Calculations on Na2GeSe3 (space group P21/c) with HSE yield a calculated maximum bandgap in the neighbourhood of the Fermi energy of 2.669 eV and a calculated E<sub>gap</sub> (HOMO-LUMO) of 2.669 eV. Experimentally, it has a band gap of 2.6 eV (absorption edge in optical transmission).
With GGA-PBEsol, we obtain for Zn<sub>4</sub>Mg<sub>3</sub>O<sub>7</sub> (space group C2/m) a calculated maximum bandgap in the neighbourhood of the Fermi energy of 2.137 eV and a calculated E<sub>gap</sub> (HOMO-LUMO) of 2.137 eV.
With r²SCAN0, we obtain for HfS3 (space group P21/m) a calculated maximum bandgap in the neighbourhood of the Fermi energy of 2.875 eV and a calculated E<sub>gap</sub> (HOMO-LUMO) of 2.875 eV. Experimentally, it has a band gap of 1.95 eV.
Calculations on Pt<sub>2</sub>SnS<sub>2</sub>Se<sub>4</sub> (space group Cm) with r²SCAN+D3(BJ) yield a calculated maximum bandgap in the neighbourhood of the Fermi energy of 0.733 eV and a calculated E<sub>gap</sub> (HOMO-LUMO) of 0.733 eV.
With HSE, we obtain for the neutral Sr vacancy in BiSrBS<sub>4</sub> (space group P-1) (28 atoms per supercell) a calculated maximum bandgap in the neighbourhood of the Fermi energy of 2.372 eV and a calculated E<sub>gap</sub> (HOMO-LUMO) of 2.372 eV.
With HSE, we obtain for Co substituting for Ir in TaIrGe (space group F-43m) (1 in 8) a calculated maximum bandgap in the neighbourhood of the Fermi energy of 1.658 eV and a calculated E<sub>gap</sub> (HOMO-LUMO) of 1.658 eV. Measurements on undoped TaIrGe (cubic half-Heusler (LiAlSi-type), F-43m) find a band gap of 1.64 eV (ceramic, 300 K, UV-vis diffuse reflectance).
Calculations on a neutral S vacancy (next to 2 Mo and 1 Nb) in a sheet of NbW2Mo2S10 (30-atom cell) with HSE yield a calculated maximum bandgap in the neighbourhood of the Fermi energy of 0.914 eV and a calculated E<sub>gap</sub> (HOMO-LUMO) of 0.000 eV.
With r²SCAN, we obtain for Br substituting for I in BaTeI (space group C2/m) (1 in 10) a calculated maximum bandgap in the neighbourhood of the Fermi energy of 1.187 eV and a calculated E<sub>gap</sub> (HOMO-LUMO) of 1.187 eV.
Calculations on Lu substituting for Ca in scheelite-type CaMoO4 (space group I41/a) (1 in 8) with GGA-PBEsol (remark: doubtful: the moment doesn't fit the electron count, so bands are partly filled on this k-mesh) yield a calculated maximum bandgap in the neighbourhood of the Fermi energy of 3.198 eV and a calculated E<sub>gap</sub> (HOMO-LUMO) of 0.000 eV. In experiments on undoped CaMoO4 (I41/a), the band gap is 3.87 eV (powder, optical band gap).
With HSE, we obtain for Sn<sub>2</sub>CdMg<sub>3</sub>O<sub>8</sub> (space group Imm2) a calculated maximum bandgap in the neighbourhood of the Fermi energy of 3.701 eV and a calculated E<sub>gap</sub> (HOMO-LUMO) of 3.701 eV.
Calculations on substitutional Se on the Cl site in TlMgCsCl<sub>6</sub> (space group P312) (1 out of 18) with HISS yield a calculated maximum bandgap in the neighbourhood of the Fermi energy of 2.738 eV, a calculated E<sub>gap</sub> (HOMO-LUMO) of 2.540 eV, a total spin moment m<sub>s</sub> of the cell of 1 Bohr magnetons and a maximum site-projected spin moment of 0.674 Bohr magnetons.
Calculations on substitutional As on the N site in Mg<sub>2</sub>NF (space group I4<sub>1</sub>/amd) (1 out of 10) with HSE yield a calculated maximum bandgap in the neighbourhood of the Fermi energy of 3.078 eV and a calculated E<sub>gap</sub> (HOMO-LUMO) of 3.078 eV.